{"compound": "calcium nitride chloride", "space_group": "R-3m", "system": "-1% uniaxial deformation along [0001]", "method": "PET-OMAD-S (machine-learned potential)", "energy relative to the unstrained structure [meV per atom]": 0.565, "stress along the uniaxial loading direction (positive for tension) [GPa]": -0.956}
{"compound": "cubic perovskite lead metastannate", "space_group": "Pm-3m", "method": "HSE06@PBE", "calculated Eg (direct) [eV]": 3.929, "experimental value": "PbSnO3 (Fd-3m): band gap 2.8 eV (powder, UV-vis diffuse reflectance)"}
{"compound": "AlAs2Ga2P", "space_group": "I-4m2", "system": "under biaxial strain of +3% in the (001) plane", "method": "HSE06@PBE", "calculated energy band gap [eV]": 1.34}
{"compound": "CN2Ti2Zr", "space_group": "I4/mmm", "method": "r2SCAN meta-GGA", "D(E) averaged from about 0.2 eV below to about 0.2 eV above EF [states/eV per atom]": 0.379}
{"compound": "HfO6SnZr", "space_group": "P3m1", "method": "PW91", "cell volume per atom [Å3/atom]": 11.1}
{"compound": "AsBa2Cl2Cs", "space_group": "P-6m2", "system": "+1.5% uniaxial deformation along [11-20]", "method": "MACE-MPA-0 (machine-learned potential)", "energy relative to the unstrained structure [meV per atom]": 0.816, "stress along the uniaxial loading direction (positive for tension) [GPa]": 0.440}
{"compound": "CuPdSn2", "space_group": "P3m1", "method": "DFT (PBEsol)", "E_form [eV atom⁻¹]": -0.31}
{"compound": "BeMgO2", "space_group": "P3m1", "method": "r2SCAN meta-GGA", "remark": "doubtful", "reciprocal of the direction-averaged inverse hole effective mass [m_e]": 1.320}
{"compound": "ordered CoGa0.5Al0.5", "space_group": "P4/mmm", "system": "under biaxial strain of -0.8% in the (100) plane", "method": "PET-MAD-S 1.6 (machine-learned potential)", "energy relative to the unstrained structure [meV per atom]": 1.516, "average in-plane stress (σxx + σyy)/2 (tensile > 0) [GPa]": -2.571}
{"compound": "FeMnNi", "space_group": "Cm", "system": "-1.5% uniaxial deformation along [010]", "method": "MEAM (force field)", "cell volume per atom [Å3/atom]": 11.7}
{"compound": "ordered AlAs0.25P0.25Sb0.5", "space_group": "Pm", "method": "DFT (PBE)", "remark": "doubtful", "direction-averaged optical dielectric constant": 10.80, "directionally averaged long-wavelength refractive index": 3.286}
{"compound": "ZrO2", "space_group": "P42/nmc", "system": "+1.2% biaxial strain in the (001) plane", "method": "DFT (PBEsol)", "energy relative to the unstrained structure [meV per atom]": 5.196, "average in-plane stress (σxx + σyy)/2 (tensile > 0) [GPa]": 6.556}
{"compound": "GeSb2S4", "space_group": "I-4m2", "method": "DFT (PBEsol)", "mass density [g/cm³]": 4.695, "average nearest-neighbor distance [Å]": 2.678, "lattice parameter a [Å]": 5.418, "unit-cell parameter c [Å]": 10.71, "avg. 1NN shell distance (S site) [Å]": 2.701}
{"compound": "WMoS2Se2", "space_group": "P3m1", "system": "+0.5% biaxial strain in the (0001) plane", "method": "PET-OMat-S+D3(BJ) (machine-learned potential)", "cell volume per atom [Å3/atom]": 18.7}
{"compound": "ordered Sn0.5Si0.125Ge0.375", "space_group": "Pm", "method": "DFT (PBEsol)", "D(E) averaged from about 0.2 eV below to about 0.2 eV above EF [states/eV per atom]": 0.028}
{"compound": "HfMo2ReS8", "space_group": "P3m1", "method": "DFT-LDA", "D(E) averaged from about 0.4 eV below to about 0.4 eV above EF [states/eV per atom]": 0.281, "highest spin magnetic moment among all atomic sites [μ_B]": 0.000}